Computed values

| Formula | Space group | Method | Remark | Result | observed |
|---|---|---|---|---|---|
| CdTe | - | DFT-PBE | - | θ_D from the mean sound velocity 156.4 K | Debye temperature 162 K (cubic, 300 K) |
| chalcopyrite MgSnAs2 | - | DFT-PBEsol | - | θ_D from the mean sound velocity 243.5 K | - |
| VTiCN | P4/mmm | DFT-PBEsol | - | θ_D from the mean sound velocity 954.6 K | - |
| InGa3Al2P6 | Cm | GFN1-xTB (tight binding) | - | θ_D from the mean sound velocity 380.0 K | - |
| Ni | - | DFT-PBE | - | θ_D from the mean sound velocity 490.5 K | Debye temperature 440 K (calorimetric, low-temperature limit) |
| TiTaRu2 | P4/mmm | DFT-PBE | - | θ_D from the mean sound velocity 349.5 K | - |
| In2GaP3 | Cm | MACE-MPA-0 (machine-learned potential) | - | θ_D from the mean sound velocity 307.2 K | - |
| LiAlSe2 | R-3m | optB88-vdW | - | θ_D from the mean sound velocity 369.5 K | - |
| B2 AlNi | Pm-3m | DFT-r2SCAN | - | θ_D from the mean sound velocity 542.1 K | - |
| Hf | P6/mmm | DFT-PBEsol | - | θ_D from the mean sound velocity 257.7 K | Hf (phase not stated): Debye temperature 262 K (4.62 K, calorimetric) |
| BAl5As6 | Pmm2 | SevenNet-0 (machine-learned potential) | - | θ_D from the mean sound velocity 355.7 K | - |
| InGaAl2Sb4 | P-4m2 | DFT-PBE | - | θ_D from the mean sound velocity 245.1 K | - |
| Ca3ZnO4 | Pm-3m | rigid-ion Morse (force field) | - | θ_D from the mean sound velocity 591.1 K | - |
| ordered Sn0.5Si0.5O2 | C2 | DFT-PBEsol | - | θ_D from the mean sound velocity 251.5 K | - |
| InGa5As3Sb3 | Cm | DFT-PBEsol | - | θ_D from the mean sound velocity 267.7 K | - |
| In2GaN2As | Imm2 | DFT-PBEsol | - | θ_D from the mean sound velocity 346.9 K | - |
| Li2Ag | P6/mmm | DFT-PBE | - | θ_D from the mean sound velocity 238.1 K | - |
| TiSiC2 | P3m1 | DFT (LDA) | - | θ_D from the mean sound velocity 684.9 K | - |
| Al4Bi2AsSb | P-42m | DFT (LDA) | - | θ_D from the mean sound velocity 263.5 K | - |
| NiFe2 | C2/m | PET-OMat-S (machine-learned potential) | doubtful: it relaxed to a cell whose proportions differ from the given one's by over 8% | θ_D from the mean sound velocity 353.1 K | NiFe2 (alloy, Fm-3m): Debye temperature 372.7 K (from elastic constants, from ultrasonic elastic constants at 298 K) |
| MoCo3 | Pm-3m | DFT-PBEsol | - | θ_D from the mean sound velocity 582.8 K | - |
| Ga2AlAs3 | I-4m2 | DFT-PBE | - | θ_D from the mean sound velocity 341.5 K | - |
| Ge3SSeTe | P3m1 | DFT-r2SCAN | - | θ_D from the mean sound velocity 236.5 K | - |
| Ga5AlN6 | Cm | GFN1-xTB (tight binding) | - | θ_D from the mean sound velocity 458.9 K | - |
| KTlI2 | P-3m1 | DFT-r2SCAN | - | θ_D from the mean sound velocity 105.4 K | - |
| Co | Fm-3m | DFT-PBE | - | θ_D from the mean sound velocity 502.8 K | Debye temperature 410 K (cubic) |
| ordered Sn1.5Ge1.5N4 | Imm2 | PET-OMat-S+D3(BJ) (machine-learned potential) | - | θ_D from the mean sound velocity 598.8 K | - |
| rock-salt InN | Fm-3m | DFT-PBEsol | - | θ_D from the mean sound velocity 498.5 K; DOS within ~0.2 eV of E_F 0.009 states/eV per atom | InN (wurtzite, P63mc): Debye temperature 660 K (calorimetric, calorimetry) |
| MnSe | P63/mmc | DFT-PBEsol | - | θ_D from the mean sound velocity 295.4 K | MnSe (cubic, Fm-3m): Debye temperature 360 K |
| SnTiO3 | Imma | DFT-PBE | - | θ_D from the mean sound velocity 511.9 K | - |
| BaCaHf2O6 | Pmm2 | DFT-r2SCAN | - | θ_D from the mean sound velocity 468.4 K | - |
| Sn2ZrTiO6 | R3m | MACE-MPA-0 (machine-learned potential) | - | θ_D from the mean sound velocity 265.8 K | - |